Computed values

[DFT (PBE)] CaIrO3 (space group Cmcm), +1.6% biaxial strain in the (001) plane: density of states within about 0.2 eV of the Fermi level = 0.674 states/eV per atom, largest spin moment on one atom = 0.000 μB
[PET-MAD-S 1.6 (machine-learned potential)] monoclinic HfZr3TiN5 (space group Cm): shear modulus (Hill average) = 134.2 GPa, Young's modulus (Hill average) = 332.9 GPa, Poisson's ratio (Hill average) = 0.240, longitudinal speed of sound in a polycrystal = 6.929 km/s, transverse speed of sound in a polycrystal = 4.053 km/s, elastic Debye temperature = 591.4 K
[DFT (PBE)] trigonal Mg4SSeTe2 (space group P3m1): elastic Debye temperature = 222.8 K
[PBE+U] orthorhombic KNaNiF4 (space group Fmm2): net moment = 0.00 μB per atom
[MACE-MPA-0 (machine-learned potential)] orthorhombic Ba2SrTi3O9 (space group Cmmm), -0.5% biaxial strain in the (001) plane: volume = 12.7 Å³ per atom
[PET-OMat-S (machine-learned potential)] tetragonal ordered Nb0.8Ta0.2N (space group I4/mmm): bulk modulus = 289 GPa
[DFT (PBE)] tetragonal Ti2S2Te (space group I41md): density of states within about 0.2 eV of the Fermi level = 0.835 states/eV per atom
[PBE0@PBE] hexagonal ordered WS1.5Se0.5 (space group P-6m2), P-6m2 order with 20% unlike pairs: calculated band gap = 1.63 eV
[DFT (PBEsol)] Al5GaP6 (space group P31m), +0.8% biaxial strain in the (0001) plane: volume = 20.8 Å³ per atom
[DFT (PBEsol)] monoclinic CrMoN2 (space group Cm), +2.4% biaxial strain in the (100) plane: lattice constant a = 9.449 Å, lattice constant b = 5.663 Å, lattice constant c = 5.501 Å, density = 7.941 g/cm³, strain normal to the (100) plane = -1.605 %
[DFT (PBE)] wurtzite gallium phosphide, +2% biaxial strain in the (0001) plane: lowest optical phonon at the zone centre (negative if imaginary) = 77.36 cm⁻¹
[DFT (PBE)] trigonal In2AlP3 (space group P3m1), +2% biaxial strain in the (11-20) plane, other dimensions held: energy relative to the unstrained cell = 9.293 meV/atom, mean in-plane stress, positive in tension = 2.936 GPa
[DFT (r2SCAN)] tetragonal RuNi (space group P4/mmm), +1.5% shear strain between [001] and [100]: mean distance to the nearest neighbour = 2.561 Å, shortest distance from Ni to its first shell of neighbours = 2.561 Å, longest distance from Ni to its first shell of neighbours = 2.589 Å
[LAK] hexagonal molybdenum phosphide (space group P63/mmc) (remark: doubtful: it includes the strain energy of another functional's geometry): energy of formation = -0.59 eV per atom
[PET-MAD-S 1.6 (machine-learned potential)] Li5Sn7 (space group I4mm): energy of formation = -0.15 eV per atom
[DFT (PBE)] RuFe2Pd (space group P4/mmm) (remark: not the ground state): volume = 13.7 Å³ per atom
[DFT-LDA] trigonal Ag9InSnBi (space group P3m1), +2% biaxial strain in the (0001) plane: density of states within about 0.4 eV of the Fermi level = 0.343 states/eV per atom
[MACE-MPA-0 (machine-learned potential)] cubic Ba2OsAlO6 (space group Fm-3m) (remark: not the ground state): energy of formation = -2.38 eV per atom
[DFT (PBEsol)] orthorhombic Sr2OBr2 (space group Cmmm), on the lattice of Sr2OCl2: mean electron mass = 0.53 electron masses
[MACE-MPA-0 (machine-learned potential)] orthorhombic Ta3V2N5 (space group Amm2): bulk modulus = 327 GPa
[DFT-LDA] beta-molybdenum disilicide (space group P6222): bulk modulus = 227 GPa [experimental value: MoSi2 (tetragonal, I4/mmm): bulk modulus = 191.8 GPa (about 95% dense, 5.991 g/cc)]
[DFT (PBEsol)] monoclinic ordered W0.5Mo0.5O3 (space group P21), +2.4% biaxial strain in the (001) plane: lattice constant a = 3.997 Å, lattice constant b = 7.621 Å, lattice constant c = 7.372 Å, density = 5.558 g/cm³, mean distance to the nearest neighbour = 1.783 Å, shortest distance from O to its first shell of neighbours = 1.723 Å
[DFT (PBE)] orthorhombic WMoIrPt (space group Pmm2): transverse speed of sound in a polycrystal = 3.097 km/s, elastic Debye temperature = 413.4 K
[PET-OMAD-S (machine-learned potential)] Heusler YAu2In (space group Fm-3m): volume = 20.4 Å³ per atom [experimental value: volume = 20.58 Å³/atom (diffraction)]